First-principles data

LuSbI$_{6}$ in C2 | optB88-vdW | energy of formation: -1.27 eV/atom
Sn$_{6}$Cu$_{3}$NiCo$_{2}$ in R-3, at a pressure of 8 GPa | N12 | density of states within about 0.4 eV of the Fermi level: 0.505 states/eV per atom
V$_{2}$MgO$_{6}$ in C2/m, (001) biaxial strain, ε = -0.8% | r²SCAN (remark: doubtful: this method may have relaxed the cell to another structure than the given one; without LO-TO splitting) | top optical phonon: 1017 cm-1; vs measured: unstrained V2MgO6 (C2/m): highest zone-centre phonon = 925 cm⁻¹ (powder, Raman)
GaMoB$_{4}$ in Immm | GGA-PBEsol | energy of formation: 0.03 eV/atom
SnY$_{2}$La$_{4}$SiC$_{2}$ in I4/mmm | GGA-PBEsol (remark: doubtful: the cell and its end members may not have kept one structure) | energy of mixing from Y6SnSiC2 and La6SnSiC2 in the Fm-3m structure: 32.28 meV/atom
GeSiO$_{4}$ in Cmmm | WC | computed band gap: 2.89 eV
Ag$_{2}$Mo in R-3m | GGA-PBEsol | bulk modulus: 167 GPa
SnCaTe$_{2}$ in P4/mmm | GGA-PBEsol | bulk modulus: 44 GPa
MoW in Fd-3m | AM05 | energy of formation: -0.01 eV/atom
CuAlS2 in P63/mmc | GAM (remark: without LO-TO splitting) | top optical phonon: 463 cm-1; vs measured: CuAlS2 (I-42d): highest zone-centre phonon = 446 cm⁻¹ (single crystal, 300 K, Raman scattering)
Bi$_{2}$O$_{2}$Se in I4/mmm, uniaxial [100] strain of +0.5% | AM05 | energy relative to the unstrained cell: 0.155 meV/atom | uniaxial stress, positive in tension: 0.607 GPa
RhZrMg in P4/nmm | r²SCAN | phonon-limited resistivity at 300 K: 24.5 μΩ cm
AlCaLa$_{2}$ in P4mm | vdW-DF-C09 | volume: 31.0 Å³/atom
Ge$_{4}$SnTe$_{5}$ in Immm | r²SCAN | energy of formation: -0.04 eV/atom
SnPbCl4 in P-1 | GGA-PBEsol | hole mass (harmonic mean over directions): 1.715 m_e | shear modulus (Hill average): 8.61 GPa | Young's modulus (Hill average): 22.84 GPa | highest zone-centre vibration of the computed cell: 205.7 cm⁻¹ | energy of mixing from PbCl2 and SnCl2 in the P21/m structure: 1.606 meV/atom | Poisson's ratio (Hill average): 0.326
MgAg2SiS4 in I-42m, at 2 GPa | RS-DDH+SOC | computed smallest direct gap: 3.053 eV